Calculated properties

FeSi2 (space group C2/m) by r2SCAN → volume per atom 12.0 Å^3/atom; vs measured: FeSi2 (P4/mmm): volume = 12.88 Å³/atom (diffraction)
C16H4F6P2Se2 (space group P-1), at 3 GPa by HSE12 → calculated direct gap E_g,dir 2.156 eV, directional harmonic mean hole mass ⟨1/m_h*⟩⁻¹ 1.534 m_e
Ru2SrO6 (space group P-31m) by PET-OMAD-S (machine-learned potential) → bulk modulus B_0 98 GPa
Ca4Zr3TiO12 (space group P4/mmm), at 2 GPa by HSE06 → calculated bandgap 3.15 eV